Simulation summary

## ZnHg<sub>3</sub>S<sub>2</sub>Te<sub>2</sub> (R3m, #160)
vdW-DF2 results
ΔH<sub>f</sub>: -0.12 eV atom⁻¹

## PdRhIn<sub>2</sub> (Fm-3m, #225), using the PdNiIn<sub>2</sub> cell parameters
r²SCAN results
DOS near E<sub>F</sub> (about ±0.2 eV): 0.481 states/eV per atom
average Fermi velocity: 7.231 10⁵ m/s
unscreened plasma energy averaged over polarisation directions: 6.861 eV
ρ<sub>0λ</sub> averaged over transport directions: 8.706 10⁻¹⁶ Ω m²

## SbSO (I4/mmm, #139), under uniaxial strain of -1% in the [110] direction
HISS results
V/N: 17.0 A^3/atom

## BePbS2 (C2/m)
PET-OMAD-S (machine-learned potential) results
ΔH<sub>f</sub>: -0.51 eV atom⁻¹

## B27 TiSi, +0.5% biaxial strain parallel to (001)
r²SCAN+D3(BJ) results
V/N: 14.6 A^3/atom

## Ba<sub>3</sub>Ga<sub>2</sub>WO<sub>9</sub> (P-3m1, #164)
PET-OMat-S+D3(BJ) (machine-learned potential) results
remark: without LO-TO splitting
maximum zone-center phonon frequency (no LO-TO splitting): 780 cm-1

## Sr<sub>2</sub>Au<sub>2</sub>AsPO<sub>8</sub> (Amm2, #38)
M11-L results
reciprocal of the direction-averaged inverse hole effective mass: 1.595 mₑ

## Pb<sub>2</sub>ZnSnS<sub>4</sub> (Pmm2, #25)
r²SCAN results
ρ: 6.210 g/cc
mean NN distance: 2.678 Å
unit cell dimension a: 3.959 Å
lattice constant b: 5.799 Å
unit cell dimension c: 8.463 Å
average nearest-neighbor distance at the 6-coordinate Zn site: 2.762 Å

## KSrHgBi (F-43m, #216)
PBEsol results
CBM effective mass: 0.20 mₑ

## GePb<sub>2</sub>Te<sub>3</sub> (P-3m1, #164)
HSE06 results
remark: without LO-TO splitting
maximum zone-center phonon frequency (no LO-TO splitting): 142 cm-1

## Ag5Zn (P-6m2)
HSE06 results
DOS near E<sub>F</sub> (about ±0.2 eV): 0.235 states/eV per atom

## NaRa<sub>2</sub>O<sub>6</sub>I (Fm-3m, #225)
r²SCAN results
unit cell dimension a: 8.496 Å
ρ: 7.561 g/cc
mean NN distance: 2.162 Å

## LaHfC (Pmmn, #59)
optB88-vdW results
V/N: 21.4 A^3/atom

## Ga<sub>3</sub>BP<sub>4</sub> (R3m, #160), under uniaxial strain of +1% in the [0001] direction
r²SCAN results
remark: doubtful
static dielectric constant κ: 11.1

## BaAuSn<sub>3</sub> (I4mm, #107)
r²SCAN results
remark: without LO-TO splitting
maximum zone-center phonon frequency (no LO-TO splitting): 161 cm-1

## A15 V<sub>3</sub>Au, +2.4% biaxial strain parallel to (001)
r²SCAN+SOC results
remark: doubtful: the average over energy may be far from the value at the Fermi level itself, and can even change the other way
DOS near E<sub>F</sub> (about ±0.2 eV): 1.653 states/eV per atom

## YSc<sub>2</sub>InN (P4/mmm, #123), +1.5% [110] uniaxial strain, lateral dimensions fixed
HSE12 results
theoretical electronic band gap: 0.00 eV

## Cs<sub>5</sub>K<sub>3</sub>S<sub>2</sub>Se<sub>2</sub> (Cm, #8), under uniaxial strain of -1.2% in the [100] direction
r²SCAN results
V/N: 43.5 A^3/atom

## Al5As2Sb3 (R-3m), -3% biaxial strain in the (11-20) plane
r²SCAN-L results
remark: doubtful
ΔE vs. the undeformed cell: 14.45 meV atom⁻¹

## La<sub>2</sub>NiGaC (P4/mmm, #123)
r²SCAN results
ΔH<sub>f</sub>: -0.40 eV atom⁻¹

## Cs<sub>6</sub>OS<sub>2</sub> (P-3m1, #164)
DD-RSH-CAM results
theoretical electronic band gap: 4.05 eV

## Ga<sub>2</sub>SeTe<sub>2</sub> (Imm2, #44), at 2 GPa
HSE06 results
theoretical electronic band gap: 1.85 eV
experimental value: Ga2SeTe2 (defect zincblende with ordered vacancy planes, F-43m) at ambient pressure: band gap 1.22 eV (optical transmission and reflectance)

## Ti<sub>6</sub>CSb (R-3, #148)
HISS+SOC results
V/N: 15.8 A^3/atom

## K2SBr6 (Fm-3m)
PET-MAD-S 1.6 (machine-learned potential) results
bulk modulus: 15 GPa